First-principles data

ZnCoRhTa (space group I-4m2), at p = 20 GPa by DFT-LDA => DOS near EF (about ±0.2 eV) 0.342 states/eV per atom, average vF 5.472 10⁵ m/s
CsHBrI (space group Pm) by r2SCAN meta-GGA => a 5.846 Å, lattice parameter b 4.988 Å, c 6.068 Å, density ρ 3.254 g cm⁻³, mean NN distance 2.204 Å, conventional-cell β 100.7 deg
L10 FePt (space group P4/mmm), at 3 GPa by GGA-PBEsol => DOS near EF (about ±0.2 eV) 0.634 states/eV per atom, average vF 5.199 10⁵ m/s, spin polarization around the Fermi energy -32.23 %, largest local spin magnetic moment μ_spin 2.869 μ_B; vs experimental value: FePt (P4/mmm): ordered moment 2.8 μB (for Fe, by neutron diffraction, on a bulk sample)
Mg2Cd3SSe4 (space group R3m) by PET-MAD-S 1.6 (machine-learned potential) => mean atomic volume 27.0 Å3/atom
SnCu2S3 (space group Imm2), under biaxial strain of -1% in the (001) plane by MACE-MPA-0 (machine-learned potential) (remark: without LO-TO splitting) => highest Γ-point phonon frequency 331 cm-1
AgSbSe (space group Pnma) by r2SCAN meta-GGA => calculated Eg (direct) 0.154 eV
MgY3O (space group Pm-3m) by r2SCAN meta-GGA => mean atomic volume 22.6 Å3/atom
NiMgO2 (space group P4/mmm) by MACE-MPA-0 (machine-learned potential) => mean atomic volume 9.6 Å3/atom
ZnRuZrHf (space group I4/mmm) by GGA-PBEsol => mean atomic volume 17.2 Å3/atom
TiSn2S3Se3 (space group P3m1) by DD-r2SCANH => calculated Eg (direct) 1.014 eV
ScRbTe2 (space group P6_3/mmc) by HSE06 hybrid DFT => calculated band gap Eg 1.68 eV
NiIrZrLi (space group F-43m) by HSE06 hybrid DFT => softest optical mode frequency at q = 0 (negative if unstable) 148.5 cm-1
Si5C2Ge3 (space group R3m), at 2 GPa by r2SCAN meta-GGA => a 3.552 Å, c 44.63 Å, density ρ 3.907 g cm⁻³, mean NN distance 2.093 Å, distance from germanium to the closest atom in its first coordination shell 2.271 Å, longest Ge bond length in the first coordination shell 2.360 Å
HfSr2S4 (space group I4/mmm) by optPBE-vdW => θD from the mean sound velocity 298.4 K
CuPdScY (space group F-43m) by optB88-vdW => mean atomic volume 19.4 Å3/atom
CsZnAs (space group P-6m2) by GGA-PBEsol => softest optical mode frequency at q = 0 (negative if unstable) 60.80 cm-1